1. Ge4 Hf3 Pt4 (Immm, No. 71): PET-OMat-S (machine-learned potential) (remark: without LO-TO splitting) highest Γ-point phonon frequency 285 1/cm
2. Pt2 S3 Se3 Sn1 (Cm, No. 8): HSE12 calculated smallest valence-to-conduction band gap at the same k-point 1.452 eV
3. B6 Sr1 (Pm-3m, No. 221): MS2 atomic volume 10.4 Å^3/atom
4. Ge1 Mg3 O4 (R-3m, No. 166): r2SCAN density 4.266 g/cm^3, mean NN distance 2.137 Å, unit-cell parameter a 3.031 Å, cell length c 30.76 Å, average distance from the Ge site to its 6 nearest neighbors 2.352 Å
5. La1 Ni1 Sb1 (P63/mmc, No. 194), (10-10) biaxial strain, ε = +2.4%: PET-OMat-S (machine-learned potential) atomic volume 24.4 Å^3/atom
6. Co1 Ta4 (Ibam, No. 72): MACE-MPA-0 (machine-learned potential) enthalpy of formation 0.03 eV atom⁻¹
7. Mn7 Pd9 (I4/mmm, No. 139): HISS net magnetic moment μ 0.29 μ_B/atom
8. Al3 As4 In3 P2 (Cm, No. 8): rev-vdW-DF2 (remark: doubtful: it includes the strain energy of another functional's geometry) enthalpy of formation -0.34 eV atom⁻¹
9. Bi1 Br6 Cs1 Mg1 (P-31c, No. 163): PBEsol reciprocal of the direction-averaged inverse hole effective mass 4.075 m_0
10. Ag1 Al2 Ni1 (Fm-3m, No. 225): AM05 atomic volume 13.8 Å^3/atom
11. Cd1 Pb1 Rb2 Te4 (P4/nbm, No. 125): HSE06 calculated band gap 0.60 eV
12. Al2 In3 P5 (R3m, No. 160), (11-20) biaxial strain, ε = -3%: GFN1-xTB (tight binding) atomic volume 23.7 Å^3/atom
13. B2 Fe1 Ir1 Sc1 (I-4m2, No. 119): HSE06 elastic tensor component C13 112.3 GPa, elastic tensor component C33 421.7 GPa, elastic tensor component C44 129.6 GPa, maximum local spin moment 2.773 Bohr magnetons, VRH Poisson's ratio 0.250, longitudinal sound speed in the polycrystalline material 6.645 km/s
14. Mg6 W1 (Fm-3m, No. 225): PET-OMat-S (machine-learned potential) incompressibility 51 GPa
15. Hg1 Mg4 O5 (I4/m, No. 87): SevenNet-0 (machine-learned potential) shear modulus (VRH average) 65.04 GPa, E_Hill 170.5 GPa, elastic tensor component C11 208.4 GPa, elastic tensor component C12 101.6 GPa, elastic tensor component C13 126.1 GPa, elastic tensor component C33 240.5 GPa
16. gamma-TiAl: rev-vdW-DF2 density of electronic states g(E) within roughly 0.2 eV on either side of the Fermi level 0.913 states/eV per atom, average Fermi velocity 3.657 10⁵ m/s, shear modulus (VRH average) 68.06 GPa, E_Hill 171.0 GPa, elastic tensor component C11 198.9 GPa, elastic tensor component C12 63.77 GPa; vs expt.: TiAl (L1_0, P4/mmm): Young's modulus 173 GPa (298 K); TiAl (γ, P4/mmm): shear modulus 70.1 GPa
17. F4 Gd3 O2 (I4/mmm, No. 139): SevenNet-0 (machine-learned potential) incompressibility 86 GPa
18. Ta3Pd (Cmmm), at 8 GPa: PET-OMat-S (machine-learned potential) incompressibility 224 GPa
19. Al2 Mg1 Te4 (Ama2, No. 40): MACE-MPA-0 (machine-learned potential) (remark: without LO-TO splitting) highest Γ-point phonon frequency 322 1/cm
20. Cl4 F2 K2 Se1 (I4/mmm, No. 139): WC (remark: doubtful: it includes the strain energy of another functional's geometry) enthalpy of formation -1.52 eV atom⁻¹
21. Sn (Pm-3m, No. 221): r2SCAN incompressibility 53 GPa; vs expt.: Sn (I41/amd): bulk modulus 58 GPa (polycrystal, 293 K)
22. CoNi3GeSi3 (R3), +3% biaxial strain in the (0001) plane: PBEsol density of electronic states g(E) within roughly 0.2 eV on either side of the Fermi level 0.376 states/eV per atom, energy difference ΔE with respect to the unstrained lattice 17.37 meV/atom, average in-plane stress (tensile positive) 7.630 GPa
23. Ag1 B2 F8 Ni1 (P-3m1, No. 164), at the lattice parameters of PdAgB2F8: r2SCAN mean NN distance 1.586 Å, average distance from the Ni site to its 6 nearest neighbors 2.123 Å
24. Ge4 Hf1 V6 Zr1 (Amm2, No. 38): PBEsol (remark: without LO-TO splitting) highest Γ-point phonon frequency 346 1/cm
25. Ga1 Ge1 Zn2 (Pmma, No. 51): PBEsol enthalpy of formation 0.10 eV atom⁻¹
26. C12H12S4 (P21/c, No. 14): HSE06+D3(BJ) (remark: doubtful: the cell isn't fully relaxed) calculated band gap 2.37 eV
27. Cr3 Ga1 (Pm-3n, No. 223): PBEsol calculated band gap 0.00 eV
28. K1 Pr1 S2 (R-3m, No. 166): TM net magnetic moment μ 0.50 μ_B/atom
29. hafnon (HfSiO4), ε_[001] = -1%, uniaxial: AM05 calculated band gap 5.40 eV; vs expt.: unstrained HfSiO4 (amorphous): band gap 6.0 eV
30. MnAu2In (Pmmm): r2SCAN calculated band gap 0.00 eV
31. chalcopyrite ZnGeAs2 (I-42d): HSE06 calculated band gap 1.03 eV; vs expt.: band gap 1.15 eV
32. Bi1 Ca2 O6 Zr1 (P21/c, No. 14): r2SCAN density of electronic states g(E) within roughly 0.4 eV on either side of the Fermi level 0.210 states/eV per atom